Q: What does rMGGAC give for NbRuIrCu in Pmmm (+2.4% biaxial strain in the (001) plane, other dimensions held)?
A: The near-Fermi-level density of states (DOS, window half-width ≈ 0.2 eV) is 0.924 states/eV per atom and the ⟨v<sub>F</sub>⟩ is 2.839 10⁵ m/s.

Task: estimate the MACE-MPA-0 (machine-learned potential) result for Mg<sub>2</sub>ZrSiO<sub>6</sub> in No. 146.
Answer: elastic stiffness coefficient c<sub>44</sub> 99.08 GPa, ν<sub>H</sub> 0.270, polycrystalline P-wave velocity 8.580 km/s, polycrystalline transverse sound velocity 4.813 km/s and θ<sub>D</sub>^el 731.6 K

Q: What does GGA-PBEsol give for Ta<sub>5</sub>Cr<sub>4</sub>Co in No. 123?
A: The calculated band gap E<sub>g</sub> is 0.00 eV.

Q: What does PET-OMAD-S (machine-learned potential) give for Cd<sub>6</sub>SSe<sub>2</sub>Te<sub>3</sub> in No. 6?
A: The lowest zone-center optical phonon frequency (negative if imaginary) is 24.48 cm^-1.

Task: estimate the HSE result for Sn2Se3 in R-3m.
Answer: near-Fermi-level density of states (DOS, window half-width ≈ 0.2 eV) 0.279 states/eV per atom

Task: estimate the r²SCAN result for Zr<sub>2</sub>PdMn<sub>3</sub>Al<sub>2</sub> in No. 156.
Answer: mass density 6.072 g/cm³, mean nearest-neighbour distance 2.639 Å, a-axis lattice constant 4.332 Å, unit-cell edge length c 8.545 Å and average distance from the Mn site to its 11 nearest neighbors 2.797 Å

When BaNbO3 (Pm-3m) at ambient pressure is measured, the volume is 13.18 Å³/atom (diffraction).
Q: What does PET-OMat-S (machine-learned potential) give for BaNbO<sub>3</sub> in No. 221 (at 12 GPa)?
A: The V/N is 13.4 A^3/atom.

In the lab, LaPd3 (Pm-3m) shows a volume of 18.89 Å³/atom (diffraction).
Task: estimate the GGA-PBEsol result for L12 LaPd<sub>3</sub> in No. 221.
Answer: V/N 17.9 A^3/atom

Q: What does rev-vdW-DF2 give for HfSnS<sub>3</sub>Se in No. 8?
A: The V/N is 23.7 A^3/atom.

Q: What does r²SCAN give for K<sub>2</sub>TaAlO<sub>6</sub> in No. 123 (P4/mmm configuration, 67% heteroatomic pairs)?
A: The mass density is 5.302 g/cm³ and the mean nearest-neighbour distance is 2.094 Å.

Task: estimate the vdW-DF2 result for C12H4I4Se2S4 in P-1.
Answer: formation energy per atom 0.13 eV atom⁻¹

Task: estimate the GGA-PBEsol result for Fe<sub>2</sub>PtPdNi<sub>4</sub> in No. 123 (remark: without LO-TO splitting).
Answer: ω<sub>max</sub>(Γ) 257 cm^-1

Q: What does r²SCAN give for PtI<sub>2</sub>Br in No. 15?
A: The calculated direct gap E<sub>g</sub>,dir is 0.352 eV.

Task: estimate the GGA-PBEsol result for CdPbSeTe in No. 129 (at 1 GPa) (remark: doubtful).
Answer: R(589 nm) 59.68 %, RI at 589 nm 5.194 and extinction coefficient κ (λ = 589 nm) 3.628

Task: estimate the rVV10 result for C<sub>14</sub>H<sub>14</sub>N<sub>4</sub>O<sub>4</sub> in No. 2 (at 4 GPa).
Answer: lowest zone-center optical phonon frequency (negative if imaginary) 101.1 cm^-1

Task: estimate the vdW-DF-cx result for anti-K2NiF4-type K<sub>4</sub>OBr<sub>2</sub>.
Answer: electron band mass 0.39 m_0

Task: estimate the GGA-PBEsol result for K<sub>3</sub>Ag<sub>2</sub>AuAs<sub>2</sub> in No. 12.
Answer: reciprocal of the direction-averaged inverse hole effective mass 0.395 m_0

Task: estimate the optB88-vdW result for MnFe2Pt2Pd5 in P4mm.
Answer: near-Fermi-level density of states (DOS, window half-width ≈ 0.2 eV) 1.040 states/eV per atom, spin polarization ratio near the Fermi energy -28.03 % and largest local magnetic moment (spin contribution) 3.699 μB

Experimentally, unstrained ZrSe3 (ZrSe3 type, P21/m) has an optical gap of 1.25 eV.
Q: What does rev-vdW-DF2 give for zirconium triselenide (ZrSe<sub>3</sub>) in No. 63 ((010) biaxial strain, ε = -3%)?
A: The calculated band gap E<sub>g</sub> is 0.00 eV.

Q: What does PET-OMat-S+D3(BJ) (machine-learned potential) give for Cu2BiScSe4 in Amm2?
A: The relative energy vs. I-42m ordering is -18.85 meV/atom.

Q: What does PET-OMat-S+D3(BJ) (machine-learned potential) give for XeC<sub>2</sub>O<sub>4</sub>F<sub>2</sub> in No. 12 (at 1 GPa)?
A: The lowest zone-center optical phonon frequency (negative if imaginary) is 71.18 cm^-1.

Experimentally, unstrained Ga2O3 (β, C2/m) has a band gap of 5.0 eV.
Task: estimate the evGW0@r²SCAN result for gallium(III) oxide (Ga<sub>2</sub>O<sub>3</sub>) in No. 63 (fixed Al<sub>2</sub>O<sub>3</sub> cell).
Answer: calculated band gap E<sub>g</sub> 5.31 eV

Task: estimate the r²SCAN result for Be<sub>8</sub>CoIrAl<sub>2</sub> in No. 115 (at 6 GPa).
Answer: onset of the high-absorption region (α ≥ 10/μm) 1.112 eV, R(589 nm) 46.94 %, RI at 589 nm 4.711, extinction coefficient κ (λ = 589 nm) 1.703, RI at 193 nm 2.107 and extinction coefficient κ (λ = 193 nm) 2.593

Q: What does SG4 give for MgHfBi in No. 129?
A: The formation energy per atom is -0.29 eV atom⁻¹.